DFT results

Co4Ag5Sn3 (space group P3m1) was studied in PBEsol, where its formation energy equals 0.17 eV/atom.

Within LDA, GeSb2Se4 (space group R3m) (remark: doubtful: it includes the strain energy of another functional's geometry) is found to have a formation energy of -0.26 eV/atom.

niobium phosphide (NbP) (space group I4_1md) was studied in PET-MAD-S 1.6+D3(BJ) (machine-learned potential), where its formation energy equals -1.15 eV/atom.

Within PBEsol, SnGeSi (space group C2/m) is found to have a formation energy of 0.07 eV/atom.

Within LDA, Mo2Pt2SSe4Te3 (space group Pm) (remark: doubtful: it includes the strain energy of another functional's geometry) is found to have a formation energy of -0.25 eV/atom.

Within MACE-MPA-0 (machine-learned potential), CsAlSO (space group Imma) is found to have a formation energy of -1.90 eV/atom.

Within PBE+D4, Ga2Se2S (space group P1) (remark: doubtful: it includes the strain energy of another functional's geometry) is found to have a formation energy of -0.64 eV/atom.

AuCu2 (space group P-3m1) was studied in PBE+D3(BJ) (remark: doubtful: it includes the strain energy of another functional's geometry), where its formation energy equals 0.07 eV/atom.

Hg2Mg5ZnS4Te4 (space group P1) was studied in TPSS (remark: doubtful: it includes the strain energy of another functional's geometry), where its formation energy equals -0.79 eV/atom.

Experimentally, ZnGeP2 (I-42d) has a formation enthalpy of -96.7 kJ/mol. Within r2SCAN, chalcopyrite zinc germanium phosphide (space group I-42d) (remark: doubtful: it includes the strain energy of another functional's geometry) is found to have a formation energy of -0.28 eV/atom.

Within PBE, CdHgIn2Al2O8 (space group Pm) is found to have a formation energy of -1.75 eV/atom.

A 2D form of BiNbS2Se2 (space group Pm) (1 layer) was studied in LDA (remark: doubtful: it includes the strain energy of another functional's geometry), where its formation energy equals -0.55 eV/atom.

Experimentally, SnSb2Te4 (R-3m) has a formation enthalpy of -143.6 kJ/mol, or -0.2126 eV/atom (powder, 298 K, EMF of concentration cells). Within MACE-MPA-0 (machine-learned potential), SnSb2Te4 (space group R-3m) (remark: doubtful: it includes the strain energy of another functional's geometry) is found to have a formation energy of -0.21 eV/atom.

Within r2SCAN+rVV10, 1T-hafnium disulfide (space group P-3m1) (remark: doubtful: it includes the strain energy of another functional's geometry) is found to have a formation energy of -1.88 eV/atom.

Within PBE+D3, Bi4SeS4Te (space group Cm) is found to have a formation energy of -0.35 eV/atom.

Within MACE-MPA-0 (machine-learned potential), NbCoCu (space group Imma) is found to have a formation energy of -0.02 eV/atom.

Ba3SrTa2O9 (space group P-3m1) was studied in LDA (remark: doubtful: it includes the strain energy of another functional's geometry), where its formation energy equals -3.34 eV/atom.

Within MACE-MPA-0 (machine-learned potential), Ta2GaAg5 (space group P-4m2) is found to have a formation energy of 0.36 eV/atom.

Zn3SeS2 (space group Imm2) was studied in BLYP, where its formation energy equals -0.87 eV/atom.

AlGaSb2 (space group Cm) was studied in PBE+D3(BJ), where its formation energy equals -0.08 eV/atom.

Within PET-MAD-S 1.6 (machine-learned potential), Hf2ZrSe3Te3 (space group Cm) (remark: doubtful: it includes the strain energy of another functional's geometry) is found to have a formation energy of -1.27 eV/atom.

InAl4Sb5 (space group R3m) was studied in PBEsol, where its formation energy equals -0.09 eV/atom.

ScGeBiTe4 (space group R3m) was studied in r2SCAN (remark: doubtful: it includes the strain energy of another functional's geometry), where its formation energy equals -0.59 eV/atom.

SnGeSi8C10 (space group P1) was studied in r2SCAN (remark: doubtful: it includes the strain energy of another functional's geometry), where its formation energy equals -0.15 eV/atom.

A 2D form of TiMo3S6Se2 (space group Cm) (1 layer) was studied in PBE+D3(BJ), where its formation energy equals -0.84 eV/atom.

Within RPBE, ZnCd3S3Se (space group Amm2) (remark: doubtful: it includes the strain energy of another functional's geometry) is found to have a formation energy of -0.64 eV/atom.

HfNb2Zr3C3N3 (space group P31m) was studied in SevenNet-l3i5 (machine-learned potential), where its formation energy equals -1.13 eV/atom.

Within PBE, LaPt2GeSi (space group P4/nmm) is found to have a formation energy of -1.02 eV/atom.

Within PET-OMAD-S (machine-learned potential), InAlSb2 (space group Pmn2_1) is found to have a formation energy of -0.08 eV/atom.

CdZn3S4 (space group Amm2) was studied in SevenNet-l3i5 (machine-learned potential), where its formation energy equals -0.71 eV/atom.

Within PBEsol, rhombohedral cadmium metastannate is found to have a formation energy of -1.51 eV/atom.

Bi2BrI5 (space group Cm) was studied in PET-OMat-S+D3(BJ) (machine-learned potential), where its formation energy equals -0.82 eV/atom.